| Crystal | Space group | Theory | Result | lab value |
|---|---|---|---|---|
| Ni3PtZn4 | Pmmm | r2SCAN | imaginary part of the dielectric constant due to interband transitions at 0.5 eV 27; imaginary part of the dielectric constant due to interband transitions at 0.75 eV 17; imaginary part of the dielectric constant due to interband transitions at 1 eV 21; imaginary part of the dielectric constant due to interband transitions at 1.25 eV 22; imaginary part of the dielectric constant due to interband transitions at 1.5 eV 20; imaginary part of the dielectric constant due to interband transitions at 2 eV 16 | - |
| RaCo2(PO4)2·H2O | C2 | r2SCAN+U | b-axis hole effective mass 9.3 m_0; m_h* normal to the bc plane 28 m_0 | - |
| ZrPd6Te | P4/mmm | r2SCAN | average Bader volume of Zr 12.3 Å³; average Bader volume of Pd 16.5 Å³; average Bader volume of Te 20.2 Å³ | - |
| SrLa2In6 | P6/mmm | r2SCAN | magnitude of the La quadrupole coupling constant 8.21 MHz; highest La NQR frequency 1.76 MHz; In-site V_zz 5.03 ×10²¹ V/m²; quadrupole asymmetry parameter for indium 0.30; magnitude of the In quadrupole coupling constant 94.0 MHz; highest In NQR frequency 15.5 MHz | - |
| C19H17BrO2 | P2_1 | r2SCAN+rVV10 | effective hole mass parallel to a 16 m_0 | - |
| Ba2MnSe2F2 | P-4m2 | r2SCAN | average Bader volume of Ba 24.8 Å³; average Bader volume of Mn 15.2 Å³; average Bader volume of Se 37.0 Å³; average Bader volume of F 14.9 Å³ | - |
| C2H5LiS | P2_1/c | r2SCAN+rVV10 | cell volume per atom 10.6 Å³/atom | volume = 11.26 Å³/atom (diffraction) |
| Mg4Pt5Al | P4/mmm | r2SCAN | bulk modulus B_0 146 GPa | - |
| Ba5Sc6O14 | Cmc21 | r2SCAN | r2SCAN band gap without spin-orbit coupling 4.16 eV | - |
| Ag2MnPuO6 | R-3 | r2SCAN | net spin moment 0.50 μB per atom | - |
| CsBr4 | P2_1/c | r2SCAN+rVV10 | average Bader volume of Cs 36.8 Å³; average Bader volume of Br 35.6 Å³ | - |
| Sr2CaRhO6 | Fm-3m | r2SCAN | Sr-site V_zz 0.171 ×10²¹ V/m²; quadrupole asymmetry parameter for strontium 0.00; magnitude of the Sr quadrupole coupling constant 1.26 MHz; highest Sr NQR frequency 0.210 MHz; Ca-site V_zz -0.009 ×10²¹ V/m²; quadrupole asymmetry parameter for calcium 0.00 | - |